## LiSr2AgP2 (space group Pmma, #51)
evGW0@r2SCAN results
theoretical band-gap energy: 0.97 eV

## Ca2LuSbO6 (space group C2/m, #12)
DFT-HSE06 results
theoretical band-gap energy: 5.48 eV

## ZrCrSi4C6 (space group Pmm2), -3% uniaxial strain along [001]
DFT (LDA) results
theoretical band-gap energy: 0.00 eV

## P3AsS6 (space group P2_1/m, #11), in the unit cell of Sb3AsS6
HSE06+D3(BJ) results
theoretical band-gap energy: 0.49 eV

## Cs2CrClBr5 (space group I4mm, #107), ferromagnetic (101) sheets with alternating magnetization
DFT-HSE06 results
theoretical band-gap energy: 0.00 eV

## ZnNiO2 (space group Pmmm)
DFT-HSE06 results
theoretical band-gap energy: 3.19 eV

## Sn3Pb3C4Ge2 (space group Pmm2, #25), -3% strain applied along the [100] axis
TASK results
theoretical band-gap energy: 0.00 eV

## inverse perovskite Ba3GeO (space group Pnma, #62), [001], [100] shear strain component = +1.2%
GW (G₀W₀@r2SCAN) results
theoretical band-gap energy: 0.65 eV
observed: Ba3GeO (Pnma): optical gap 0.58 eV (at an unstated temperature, by diffuse reflectance, on a polycrystal)